Computed values

## CaSrNCl (R3̄m, no. 166)
HSE12s results
computed band gap: 3.21 eV

## ScRuCo2C (P4/mmm), -2% biaxial strain in the (001) plane
TASK results
computed band gap: 0.00 eV

## IGZO (InGaZnO₄) (R3m, no. 160), -1.5% strain applied along the [112̄0] axis
HSE06 results
computed band gap: 3.01 eV
experimental value: unstrained InGaZnO4 (R-3m): band gap = 3.27 eV (powder, optical gap)

## GaY₃O₆ (R3, no. 146)
PBEsol results
computed band gap: 4.20 eV
experimental value: GaY3O6 (Cmc21): band gap = 5.49 eV (powder, UV-visible absorption)